{"compound": "Cd2ZnTeSe2", "space_group": "P3m1", "method": "DFT-HSE06", "calculated bandgap [eV]": 1.51}
{"compound": "BaIrSb2(010) slab", "space_group": "Cmcm, no. 63", "method": "DFT-r2SCAN", "Ead of H using r²SCAN [eV]": -0.13, "E_ads of CO (r2SCAN) [eV]": -0.36, "r2SCAN adsorption energy of H relative to that of CO [eV]": 0.23}
{"compound": "ThCN", "space_group": "C2/m, no. 12", "method": "DFT-HSE06", "calculated lowest direct bandgap [eV]": 3.13, "calculated band gap in the presence of spin-orbit coupling [eV]": 2.48}
{"compound": "schafarzikite-type MgSb2O4", "measured": "density 5.09 g/cm³", "method": "DFT-HSE06", "calculated lowest direct bandgap [eV]": 3.48, "crystallographic density Dx [g/cm³]": 5.08, "ΔE vs. competing phases [meV per atom]": -46}
{"compound": "BaCuSi2O6", "space_group": "I4/mmm", "measured": "BaCuSi2O6 (I41/acd): volume 13.86 Å³/atom (diffraction)", "method": "r2SCAN+U", "V/N [A^3/atom]": 13.9}
{"compound": "indium monotelluride", "space_group": "P6_3/mmc, no. 194", "measured": "InTe (I4/mcm): formation enthalpy -17.2 kcal/mol (298 K)", "method": "DFT-r2SCAN", "formation energy per atom [eV/atom]": -0.48}
{"compound": "SrCu2O4", "space_group": "P4/mnc, no. 128", "method": "r2SCAN+U", "shear modulus G [GPa]": 29, "modulus of elasticity [GPa]": 76}
{"compound": "La2Pa2TiN5", "space_group": "Immm, no. 71", "method": "DFT-r2SCAN", "V/N [A^3/atom]": 15.6}
{"compound": "Cd2Sb3I", "space_group": "C2/c, no. 15", "method": "r2SCAN+rVV10", "calculated lowest direct bandgap [eV]": 1.36}
{"compound": "InGa2Te3", "space_group": "C2/m, no. 12", "system": "substitutional cadmium impurity at the indium site (Cd(In))", "method": "the study of a defect (r2SCAN+rVV10, against HSE06's band edges)", "formation energy of the defect with the Fermi level at mid-gap, under growth conditions that favour it [eV]": 0.42}
{"compound": "cubic Cr3B7O13Br boracite(110) slab", "method": "r2SCAN+U", "NH3 adsorption energy (ΔE_ads) at a cationic metal or metalloid center [eV]": -1.77}
{"compound": "IrAg27Al4", "space_group": "Pm-3m, no. 221", "method": "DFT-r2SCAN", "V/N [A^3/atom]": 16.9}
{"compound": "SrSnN2", "space_group": "R-3m, no. 166", "method": "the study of doping limits (r2SCAN+rVV10, against HSE06's band edges)", "p-type doping limit above the VBM [eV]": 1.25, "upper limit of the Fermi level under n-type doping, measured down from the CBM [eV]": -0.01}
{"compound": "Sc3As2Te", "space_group": "I4/mmm", "system": "(110) surface", "method": "DFT-r2SCAN", "E_surf [J/m^2]": 0.51}
{"compound": "Na5B6C2N4(0001) slab", "space_group": "P-3, no. 147", "method": "r2SCAN+rVV10", "E_surf [J/m^2]": 0.19}
{"compound": "Mg32TeSe25S6", "space_group": "R3m, no. 160", "method": "DFT-r2SCAN", "V/N [A^3/atom]": 20.1}